Calculated properties

| Formula | Space group | System | Theory | Remark | Result | expt. |
|---|---|---|---|---|---|---|
| PdS4Se2Ta2 | C2/m | - | r2SCAN+D3(BJ) | - | average volume per atom 20 Å3/atom | - |
| CaGeO7SiZr | P1 | - | MACE-MPA-0 (machine-learned potential) | - | bulk modulus B0 128 GPa | - |
| AlSi3Y2 | Imm2 | - | DFT (PBEsol) | without LO-TO splitting | highest phonon wavenumber at q = 0 (without LO–TO splitting) 479 1/cm | - |
| IKO6Pt | P312 | - | DFT (r2SCAN) | - | lattice parameter a 5.184 Å; lattice parameter c 6.018 Å; mass density 5.419 g/cm3; mean nearest-neighbour distance 2.013 Å; shortest center-to-vertex distance in the I coordination polyhedron 1.912 Å; first-shell I bond distance (max.) 1.912 Å | - |
| Nb2NiO6 | C2/m | - | hybrid DFT (HSE06) | - | lowest zone-centre optic mode frequency (negative when imaginary) -111.7 1/cm | - |
| LaAg2InO4 | P-3m1 | - | r2SCAN+D3(BJ)-ATM | - | average volume per atom 17 Å3/atom | - |
| Sc2InYN4 | Cmmm | - | sX-LDA | - | calculated band gap 1.6 eV | - |
| 1T-PdTe2 | - | +2% [11-20] uniaxial strain, lateral dimensions fixed | DFT (PBEsol) | - | lowest zone-centre optic mode frequency (negative when imaginary) 75.32 1/cm | - |
| CuNa4O2RbSe | P4/mmm | - | DFT (PBEsol) | - | εs 9 | - |
| antiperovskite AlCLu3 | Pm-3m | - | DFT (PBEsol) | - | lowest zone-centre optic mode frequency (negative when imaginary) 81.07 1/cm | - |
| AlAsSSi | P3m1 | in the AlPSiS lattice | r2SCAN0 | - | calculated smallest direct gap 3.640 eV | - |
| scheelite-type ScVO4 | I41/a | - | SevenNet-0 (machine-learned potential) | without LO-TO splitting | highest phonon wavenumber at q = 0 (without LO–TO splitting) 781 1/cm | highest zone-centre phonon 826.1 cm⁻¹ (powder, Raman) |